Simulation summary

AlRh (P3m1); PBEsol; resistivity at 300 K: 11.9 μΩ cm
L12 Ni₃Ge, +0.8% uniaxial strain along [111]; PBEsol (remark: doubtful); resistivity at 300 K: 37.4 μΩ cm
NbWCo₆ (P6̄m2, hexagonal); PBEsol; resistivity at 300 K: 14.5 μΩ cm
fluorite-type lanthanum dihydride (Fm3̄m, cubic), -1.5% biaxial strain in the (001) plane; PBEsol; resistivity at 300 K: 16.0 μΩ cm [measured: unstrained LaH2 (Fm-3m): resistivity 30 μΩ cm (295 K)]
AgAl (P-3m1); r2SCAN; resistivity at 300 K: 8.4 μΩ cm
alpha-aluminum, +0.5% uniaxial strain along [110]; r2SCAN; resistivity at 300 K: 2.2 μΩ cm [measured: unstrained Al (Fm-3m): resistivity 2.65 μΩ cm (polycrystal, 293 K, handbook value)]
B2 TiRu, +0.5% biaxial strain in the (001) plane; PBEsol; resistivity at 300 K: 5.3 μΩ cm
lanthanum hexaboride (Pm3̄m, cubic), at 5 GPa; PBEsol; resistivity at 300 K: 6.0 μΩ cm [measured: LaB6 (simple cubic, CsCl-type, Pm-3m) at ambient pressure: resistivity 15 μΩ cm (293 K)]